Crystal	Symmetry	Case	Theory	Remark	Result	experiment
SnVSr$_2$S$_6$	P-3m1	-	MACE-MPA-0 (machine-learned potential)	-	lowest zone-center optical phonon frequency (negative if imaginary) -79.60 1/cm	-
Mg2PbZrO6	Fm-3m	-	r2SCAN	-	V/N 14 A^3/atom	-
BaFCl	P4/nmm	in the unit cell of SrFCl	HSE06@PBE	-	computed direct gap E$_g$,dir 6.483 eV	-
ordered Ta$_{0.5}$Nb$_{0.5}$N	Pm	-	PBE	-	V/N 11 A^3/atom	-
KLaSn2O6	P4/mmm	-1% uniaxial strain along [001]	PBE+D3(BJ)	-	computed direct gap E$_g$,dir 2.133 eV	-
BiIn3O6	R3	-	SevenNet-0+D3(BJ) (machine-learned potential)	-	C$_{44}$ 47.74 GPa; Poisson's ratio (Voigt–Reuss–Hill average) 0.345; speed of sound (longitudinal, polycrystalline) 5.037 km/s; transverse sound velocity v$_t$ of the polycrystalline aggregate 2.447 km/s; Debye temperature from elastic wave velocities 341.2 K	-
TcReB$_4$	C2/m	+1.5% isotropic strain within the (001) plane	PBEsol	-	longest Re–X distance (X = first-shell neighbor) 2.277 Å; ε$_{zz}$ (z normal to the (001) plane) -0.711 %	-
AuPt	P-6m2	-	MACE-MPA-0 (machine-learned potential)	-	V/N 17 A^3/atom	-
MnAuAl4	I422	+1.5% uniaxial strain along [001]	PBE	doubtful	energy relative to the unstrained structure 1.235 meV atom⁻¹	-
ordered Hf$_{0.75}$Zr$_{0.25}$S$_{0.75}$Se$_{1.25}$	P3m1	+2.4% isotropic strain within the (0001) plane	PBE+D3(BJ)	-	m$_h$* (harmonic average over directions) 0.340 m_e; energy relative to the unstrained structure 11.86 meV atom⁻¹; mean in-plane stress σ$_∥$ (positive = tensile) 3.315 GPa	-
AlInZn$_3$O$_6$	R3m	-	revPBE	-	effective mass of electrons 0.19 m_e	-
GeSi3	R3m	-	PBE	-	lowest zone-center optical phonon frequency (negative if imaginary) 95.56 1/cm	-
Bi$_2$Sn$_2$Ni$_3$	C2/m	+4.5% isotropic strain within the (001) plane	r2SCAN	doubtful: the cell's symmetry or starting geometry may have kept it from a lower structure	unit-cell parameter c 5.329 Å; density 9.747 g/cm3; mean nearest-neighbour distance 2.695 Å; min. Sn–1NN distance 2.686 Å; longest Sn–X distance (X = first-shell neighbor) 2.780 Å; ε$_{zz}$ (z normal to the (001) plane) -4.049 %	-
zincblende gallium(III) nitride	-	+3% biaxial strain in (001), no Poisson relaxation	Stillinger-Weber (force field)	-	energy relative to the unstrained structure 29.09 meV atom⁻¹; mean in-plane stress σ$_∥$ (positive = tensile) 12.86 GPa	-
YTaAg2Cu8	R3m	+2% biaxial strain in the (0001) plane	r2SCAN	-	unit cell dimension a 5.004 Å; unit-cell parameter c 23.83 Å; density 9.582 g/cm3; mean nearest-neighbour distance 2.559 Å; min. Y–1NN distance 2.933 Å; longest Y–X distance (X = first-shell neighbor) 3.081 Å	-
Al$_6$CuAg	P-6m2	external pressure of 2.5 GPa	PBEsol	-	mean density of states in a window of roughly ±0.2 eV centred on E$_F$ 0.411 states/eV per atom	-
rock-salt LaS	Fm-3m	-	WC	-	mean density of states in a window of roughly ±0.2 eV centred on E$_F$ 0.548 states/eV per atom; avg. Fermi velocity v$_F$ 7.199 10⁵ m/s	-
Ga$_3$AsSb$_2$	I-4m2	-1.2% uniaxial deformation along [001]	r2SCAN	doubtful: the differences between the cells may be largely numerical noise or rounding	lowest zone-center optical phonon frequency (negative if imaginary) 49.60 1/cm	-
MnNiAg2	P4/mmm	-	r2SCAN+rVV10	doubtful: it includes the strain energy of another functional's geometry	enthalpy of formation 0.2 eV per atom	-
aluminium antimonide	-	-	PBE+D3(BJ)	-	effective mass of electrons 0.34 m_e	electron mass 0.3 m_e (optical)
Ta$_2$SrNaO$_6$	Cmmm	-2% isotropic strain within the (001) plane	LDA	-	V/N 12 A^3/atom	-
K2TaSbO6	Fm-3m	-	PBE	-	enthalpy of formation -2.1 eV per atom	-
B2 PdCu	Pm-3m	-	r2SCAN	-	V/N 13 A^3/atom	volume 13.34 Å³/atom (diffraction)
Co$_3$HfC$_2$	P6/mmm	-	PBEsol	-	mean density of states in a window of roughly ±0.2 eV centred on E$_F$ 0.651 states/eV per atom	-